{"formula": "Zn3Sb2", "sg": "Pn-3m", "xc": "r2SCAN", "cell volume per atom [A^3/atom]": 24.8}
{"formula": "hexagonal Co6WTa", "sg": "P-6m2", "case": "-3.6% biaxial strain parallel to (11-20)", "xc": "PBEsol", "cell volume per atom [A^3/atom]": 10.9}
{"formula": "monoclinic Zn2Mg5O7", "sg": "C2/m", "case": "+3% biaxial strain parallel to (100)", "xc": "rigid-ion Morse (force field)", "cell volume per atom [A^3/atom]": 9.8}
{"formula": "monoclinic GeSiCSn", "sg": "Cm", "case": "+1.5% biaxial strain parallel to (001)", "xc": "PBEsol", "cell volume per atom [A^3/atom]": 18.3}
{"formula": "tetragonal Ga4Na", "sg": "I4/mmm", "case": "+0.5% uniaxial deformation along [001]", "xc": "LDA", "cell volume per atom [A^3/atom]": 18.7, "observed": "unstrained Ga4Na (I4/mmm): volume = 20.17 Å³/atom (diffraction)"}
{"formula": "CdMg4O5", "sg": "Cm", "xc": "PBEsol", "cell volume per atom [A^3/atom]": 12.7}
{"formula": "trigonal Mn2ScSb2", "sg": "P-3m1", "case": "-2.4% biaxial strain parallel to (0001)", "xc": "PBEsol", "cell volume per atom [A^3/atom]": 20.8}
{"formula": "tetragonal NiPdCo2Fe2", "sg": "P4/mmm", "xc": "EAM (force field)", "cell volume per atom [A^3/atom]": 11.9}
{"formula": "tetragonal PbPd2Gd2", "sg": "P4/mbm", "xc": "PET-OMat-S (machine-learned potential)", "cell volume per atom [A^3/atom]": 23.5, "observed": "volume = 22.54 Å³/atom (diffraction)"}
{"formula": "tetragonal LaSiGeTaO8", "sg": "I-4m2", "case": "-1.5% biaxial strain parallel to (100)", "xc": "PBEsol", "cell volume per atom [A^3/atom]": 12.1}
{"formula": "TaMoCo4Ni2", "sg": "Amm2", "xc": "EAM (force field)", "cell volume per atom [A^3/atom]": 12.1}
{"formula": "orthorhombic Al2O3", "sg": "Pnma", "xc": "SevenNet-0 (machine-learned potential)", "cell volume per atom [A^3/atom]": 8.4, "observed": "Al2O3 (R-3c): volume = 8.50 Å³/atom (diffraction)"}
{"formula": "orthorhombic ordered Sn0.25Si0.75C", "sg": "Amm2", "xc": "PBE", "cell volume per atom [A^3/atom]": 11.9}
{"formula": "Pb3HfTi2O9", "sg": "P4mm", "xc": "LAK", "cell volume per atom [A^3/atom]": 13.7}
{"formula": "tetragonal SnSi2", "sg": "I-4m2", "case": "+1.6% biaxial strain parallel to (110)", "xc": "LDA", "cell volume per atom [A^3/atom]": 24.3}
{"formula": "tetragonal SnPbTe2", "sg": "P4/mmm", "case": "+0.8% uniaxial deformation along [001]", "xc": "PET-OMat-S (machine-learned potential)", "cell volume per atom [A^3/atom]": 34.5}